First-principles data

rev-vdW-DF2 predicts that an ultrathin sheet of matlockite-type FIPb (2 ML) has an ionization potential of 6.55 eV.
PBE predicts that a neutral S-on-Se antisite in a sheet of Ga2SeS (48-atom cell) has an ionization potential of 5.52 eV.
HSE06@PBE predicts that the (100) rutile-type silica surface (d_slab = 10.6 Å) has an ionization potential of 9.98 eV. In experiments on SiO2 (amorphous), the ionisation energy is 9.4 eV.
PBEsol predicts that the (001) surface of zabuyelite (Li2CO3) [C2/c] (5.6 Å film) has an ionization potential of 6.04 eV.
LDA predicts that the (11-20) CdHgSe2 surface [P3m1] (d_slab = 8.7 Å) has an ionization potential of 5.81 eV.
r²SCAN gives the (0001) corundum-type indium oxide surface (d_slab = 4.9 Å) an ionization potential of 5.69 eV. In experiments on In2O3 (Ia-3), the ionisation energy is 8.15 eV.
RPBE gives the (001) pyrite-type tin dioxide surface [Pa-3] (d_slab = 10.2 Å) an ionization potential of 7.20 eV. Measurements on SnO2 (rutile, P42/mnm) find an ionisation energy of 8.5 eV.
LDA predicts that the (100) facet of ZrO2 (zirconia) [Pca2_1] (d_slab = 7.9 Å) has an ionization potential of 7.73 eV.
rev-vdW-DF2 gives a sheet of GeSb2Se2Te2 [R3m] (1 layer) (remark: doubtful) an ionization potential of 5.26 eV.
vdW-DF-cx gives an ultrathin sheet of 1T-hafnium disulfide [P-3m1] (2 ML) an ionization potential of 6.26 eV.
r²SCAN gives the (11-20) surface of InAlPSb [P3m1] (8.6 Å film) an ionization potential of 5.36 eV.
HSE03 gives the (010) In3PSb2 surface [Imm2] (d_slab = 20.1 Å) an ionization potential of 4.80 eV.